Within DFT (r2SCAN), Fr2ScTlBr6 [Fm-3m] is found to have a cell parameter a of 11.64 Å. InZnHf2(110) surface [P4/mmm] (4.3-Å-thick slab) was studied in DFT (r2SCAN), where its mean density of states in a window of roughly ±0.2 eV centred on EF equals 1.532 states/eV per atom. Within HISS, RuSeTe(001) surface [P2_13] (6.2-Å-thick slab) is found to have a CBM depth below vacuum of 3.68 eV. Within BEEF-vdW, Ag on the Zn site in In2ZnNiRh4 [P4/mmm] (substitution level 1/4) (remark: doubtful: it includes the strain energy of another functional's geometry) is found to have an energy of substitution of 1.28 eV. AuKSe [Cmcm] was studied in HSE12s, where its computed energy band gap equals 2.77 eV. Within HISS+SOC, Ru2YAsP [Fmm2] is found to have an average volume per atom of 16.0 A^3/atom. Within GAM, Cu2Co3Ru [Amm2] is found to have a mean density of states in a window of roughly ±0.4 eV centred on EF of 0.976 states/eV per atom, a spin polarization near the Fermi level of -38.78 % and a maximum local spin moment of 1.819 μB. Within DFT (PBEsol), NiPt4Fe4(100) surface [I4/mmm] (4.0-Å-thick slab) is found to have a net magnetization of 1.62 μB per atom. Ga on the As site (site 2 of 3) in Ni3RuLa2As4 [C222] (substitution level 1/12) was studied in hybrid DFT (HSE06), where its mean density of states in a window of roughly ±0.4 eV centred on EF equals 0.411 states/eV per atom. Within BEEF-vdW, a neutral Ru-on-Co antisite in MnRuCoGa [F-43m] (32-atom cell, from the pure elements) (remark: doubtful: it includes the strain energy of another functional's geometry) is found to have a formation energy of -0.13 eV. Within BLYP+U+SOC, U3O8 [P-31m] (remark: doubtful) is found to have a mean density of states in a window of roughly ±0.4 eV centred on EF of 0.208 states/eV per atom. Within HSE06@PBE, a two-dimensional structure of CdCl2 [R-3m] (thickness of 3 layers) is found to have a computed smallest direct gap of 5.008 eV. When bulk CdCl2 (R-3m) is measured, the band gap is 6.4 eV (single crystal, near-normal-incidence reflectance). Hf3TiS4Se4 [Pm] was studied in HSE06+D3, where its cell parameter a equals 6.166 Å, its b lattice parameter equals 3.627 Å, its lattice parameter c equals 12.53 Å, its crystal density equals 6.087 g/cm3, its ⟨dNN⟩ equals 2.530 Å and its lattice angle β of the conventional cell equals 90.01 °. Within DFT (LDA), CaRu2S4O2 [C2] is found to have a mean density of states in a window of roughly ±0.4 eV centred on EF of 0.632 states/eV per atom. Re substituting for Cu in stannite Cu2ZnSiTe4 [I-42m] (1 in 10) was studied in PBEsol+U (remark: doubtful: the moment doesn't fit the electron count, so bands are partly filled on this k-mesh), where its total spin moment per cell equals 1.498 μB and its maximum local spin moment equals 0.737 μB. Within DFT (LDA), a (10-10)-oriented film of AlCo3Sc2 (≈9-Å-thick layer with the outermost Co substituted by Ir, indices in the ordered crystal's lattice basis) is found to have a net magnetization of 0.03 μB per atom. V2BaO6(010) surface [C2/m] (7.5-Å-thick slab) was studied in HISS, where its computed energy band gap equals 5.30 eV. Within MACE-MPA-0 (machine-learned potential), Au3Ag3Pd2Hf4 [I4mm] is found to have a modulus of rigidity (Hill average) of 35.11 GPa, a polycrystalline Young's modulus (Hill) of 97.85 GPa, a largest normal-mode wavenumber at the simulation cell's Brillouin-zone center of 169.0 1/cm, an excess enthalpy over a mechanical mixture of P4mm Hf2PdAu3 and P4mm Hf2PdAg3 of -1.680 meV per atom, a νH of 0.394 and a speed of sound (longitudinal, polycrystalline) of 3.786 km/s. O on the N site (site 5 of 5) in Al2In4N5P [P3m1] (substitution level 1/15) was studied in DFT (PBEsol) (remark: doubtful), where its energy of substitution equals -1.98 eV. Within DFT (PBEsol), Al3Cu2Co(11-20) surface [P3m1] (4.1-Å-thick slab) is found to have a surface energy per unit area of 1.66 J/m². A neutral Pt vacancy (site 1 of 3) in GaZn3Pt4Sr2 [P-4m2] (supercell size: 30 atoms) was studied in DFT (r2SCAN), where its average displacement of first-nearest-neighbor atoms away from the defect site equals -0.121 Å and its greatest distance moved by any host atom equals 0.152 Å. A (11-20)-oriented film of InZnMg (~9 Å thick, outermost In replaced by Sn) was studied in HSE12+SOC, where its mean density of states in a window of roughly ±0.2 eV centred on EF equals 0.426 states/eV per atom. Ca6GeO8 [Fm-3m] was studied in DD-RSH-CAM, where its computed maximum bandgap in the neighbourhood of the Fermi energy equals 6.187 eV and its computed electronic gap between occupied and empty levels equals 6.187 eV. AgAuPdLa(11-20) surface [R3m] (6.9-Å-thick slab) was studied in DFT (r2SCAN), where its ⟨dNN⟩ equals 2.810 Å, its film thickness t from the outermost nuclear positions equals 4.756 Å and its closest atom–atom distance equals 2.678 Å.